Calculated properties

[DFT (PBE)] BAl3N2P2 (Pm, No. 6): heat of formation = -0.67 eV/atom
[DFT (PBEsol)] In3GaP4 (Pmm2, No. 25), +3% biaxial strain in the (001) plane, other dimensions held: mean NN distance = 2.501 Å, shortest In–neighbor distance in the first coordination shell = 2.571 Å, longest In–neighbour distance in the first coordination sphere = 2.612 Å
[DFT (PBEsol)] TaMoCo3Ni3 (Pm, No. 6), -1.5% biaxial strain in the (001) plane: density of electronic states g(E) within roughly 0.2 eV on either side of the Fermi level = 0.627 states/eV per atom, E(ε) − E(0) = 8.688 meV atom⁻¹, avg. in-plane stress (+ = tension) = -8.380 GPa
[DFT (PBE)] tin(IV) oxide (Pbcn, No. 60), on the lattice of TiO2: reciprocal of the direction-averaged inverse hole effective mass = 1.785 m_e
[BLYP] BaYMn2O5 (P4/mmm, No. 123), -1.2% uniaxial strain along [001] (remark: not the ground state): density of electronic states g(E) within roughly 0.2 eV on either side of the Fermi level = 0.306 states/eV per atom, spin polarization ratio near the Fermi energy = -0.97 %, maximum site-projected spin moment = 3.380 μ_B; vs experiment: unstrained BaYMn2O5 (P4/nmm): ordered moment = 2.91 μB (for Mn, powder neutron diffraction)
[DFT (PBEsol)] In3GaP3As (Pmm2): calculated Eg (direct) = 0.379 eV
[non-SCC DFTB (tight binding)] Si5C3 (P-43m, No. 215), +3% biaxial strain in the (001) plane, other dimensions held (remark: without LO-TO splitting): ω_max(Γ) = 723 cm^-1
[EAM (force field)] CoCuAl2 (R3m, No. 160) (remark: doubtful: it relaxed to a cell whose proportions differ from the given one's by over 8%): volume per atom = 14.0 Å3/atom
[DFT (PBE)] Ga4Al4N7As (Pm, No. 6), -0.8% uniaxial strain along [100]: density of electronic states g(E) within roughly 0.4 eV on either side of the Fermi level = 0.052 states/eV per atom, E(ε) − E(0) = 0.615 meV atom⁻¹, σ (uniaxial, tension positive) = -1.806 GPa
[DFT (PBEsol)] PbCdSSe (R3m, No. 160): conduction-band effective mass = 0.21 m_e
[DFT (PBE)] AlIn2Ga3N6 (Cm, No. 8), +1% uniaxial strain along [100]: reciprocal of the direction-averaged inverse hole effective mass = 0.333 m_e, E(ε) − E(0) = 0.842 meV atom⁻¹, σ (uniaxial, tension positive) = 2.188 GPa
[DFT (r2SCAN)] TiSiC2 (P3m1, No. 156): volume per atom = 11.7 Å3/atom
[DFT-LDA] NiAs-type NiTe (P63/mmc), -1% uniaxial strain along [0001]: lowest zone-centre optic mode frequency (negative when imaginary) = 104.1 cm^-1
[revPBE] CsH2SbO4 (P2_1, No. 4): conduction-band effective mass = 0.74 m_e
[PET-MAD-S 1.6 (machine-learned potential)] TiTaMoSi6 (P2, No. 3): heat of formation = -0.47 eV/atom
[PBE+U] BiMn5Ni2O12 (Cm, No. 8): cell length a = 10.59 Å, unit cell dimension b = 7.417 Å, lattice constant c = 7.521 Å, conventional-cell β = 134.6 deg
[rev-vdW-DF2] MoReTe4 (C2/m, No. 12), -1.2% uniaxial strain along [010]: volume per atom = 25.4 Å3/atom
[PBE+U] EuAu2B2 (Fddd, No. 70): volume per atom = 17.0 Å3/atom
[DFT (PBEsol)] ScTaO4 (Cmc21): heat of formation = -3.11 eV/atom
[DFT (PBEsol)] SnGe2Si3N8 (Pm, No. 6): cell length a = 7.790 Å, unit cell dimension b = 3.045 Å, lattice constant c = 7.923 Å, density = 4.597 g cm⁻³, mean NN distance = 1.783 Å, conventional-cell β = 117.8 deg
[SevenNet-l3i5 (machine-learned potential)] zinc-blende SiGe: Voigt–Reuss–Hill shear modulus = 39.86 GPa, VRH Young's modulus = 102.4 GPa, relative energy E_rel (reference: P3m1 structure) = 11.32 meV atom⁻¹
[DFT (r2SCAN)] Cr2AuO4 (Fd-3m, No. 227): maximum site-projected spin moment = 2.830 μ_B
[PET-OMat-S+D3(BJ) (machine-learned potential)] Ga2PAs (P3m1, No. 156), +0.8% uniaxial strain along [0001]: E(ε) − E(0) = 0.671 meV atom⁻¹, σ (uniaxial, tension positive) = 1.220 GPa
[HSEsol] TaVO5 (Pmm2, No. 25): calculated Eg (direct) = 2.523 eV